[HSE06 hybrid DFT] 1T-Li2NiO2, (0001) face, 4.9 Å thick: largest spin moment on one atom = 1.682 μB
[HSE06 hybrid DFT] CmO2 (space group Fm-3m): largest spin moment on one atom = 5.816 μB
[r2SCAN meta-GGA] CuCrS2 (space group R3m): largest spin moment on one atom = 2.998 μB [experiment: ordered moment = 2.37 μB (for Cr, by neutron diffraction)]
[r2SCAN meta-GGA] RbEuAsS3 (space group P2_1/c): largest spin moment on one atom = 6.879 μB
[HSE06 hybrid DFT] SrNb2V2O11 (space group Cm), Hf-for-vanadium substitution (Hf_V) (site 1 of 2), on 1 of 4 sublattice sites (remark: doubtful: two programs disagree under PBEsol): largest spin moment on one atom = 0.817 μB
[PBEsol+SOC] HgC4N2H4Br2 (space group C2/m), neutral C monovacancy (V_C), 26-atom host supercell: largest spin moment on one atom = 0.616 μB, largest orbital moment on one atom, in size = 0.013 μB
[DFT-LDA] BeCdSe2 (space group I-42d), neutral Be monovacancy (V_Be), 32-atom host supercell: largest spin moment on one atom = 0.003 μB
[r2SCAN meta-GGA] Fe2CoNi (space group Cm), neutral Ni monovacancy (V_Ni), 36-atom host supercell: largest spin moment on one atom = 2.919 μB
[r2SCAN meta-GGA] LiCoPO4 (space group C2/c): largest spin moment on one atom = 2.653 μB [experiment: LiCoPO4 (olivine, orthorhombic, Pnma): ordered moment = 3.54 μB (single crystal, for Co, 2 K, single-crystal neutron diffraction)]
[GGA-PBEsol] NdScO4 (space group Cm): largest spin moment on one atom = 2.811 μB, energy of mixing from ScO2 and NdO2 in the C2/m structure = 70.88 meV/atom
[r2SCAN meta-GGA] Cr2TeO6 (space group P42/mnm): largest spin moment on one atom = 2.561 μB [experiment: ordered moment = 2.45 μB (for Cr, 4.2 K)]
[AM05] Rb2VCl3F (space group Immm), (100) face, 6.3 Å thick (remark: not the ground state): largest spin moment on one atom = 2.790 μB
[r2SCAN meta-GGA] Al2V2O7 (space group C2/c), (001) face, 4.8 Å thick: largest spin moment on one atom = 0.806 μB
[r2SCAN+SOC] Ba2RuAlO6 (space group Fm-3m) (remark: not the ground state): largest spin moment on one atom = 1.902 μB, largest orbital moment on one atom, in size = 0.022 μB
[HSE06 hybrid DFT] LuVO3 perovskite, (001) face, 7.7 Å thick: largest spin moment on one atom = 1.652 μB
[r2SCAN meta-GGA] HfV2O7 (space group Pa-3), C-for-O substitution (C_O) (next to 2 V), on 1 of 28 sublattice sites (remark: doubtful: two programs disagree under PBEsol): largest spin moment on one atom = 0.989 μB
[BEEF-vdW] Co2NiCu3Al6 (space group Cm) (remark: doubtful): largest spin moment on one atom = 0.281 μB
[HSE06 hybrid DFT] BaCuF6 (space group R-3m): largest spin moment on one atom = 0.808 μB
[AM05] SrTiF5 (space group C2/c): largest spin moment on one atom = 0.921 μB
[AM05] Rb2CoNi2S4 (space group Fmmm): largest spin moment on one atom = 0.869 μB
[r2SCAN meta-GGA] Cr2O3, film, in (010) orientation,, t ≈ 8 Å, outermost Cr atoms replaced with Al: largest spin moment on one atom = 2.849 μB
[r2SCAN+rVV10] K4MnCl6 (space group Im-3m): largest spin moment on one atom = 4.567 μB
[vdW-DF2] Zn2GeO4 (space group I41/amd), B substituting for Ge, 1 in 4: largest spin moment on one atom = 0.147 μB
[r2SCAN meta-GGA] GdBiS3 (space group Cm): largest spin moment on one atom = 6.758 μB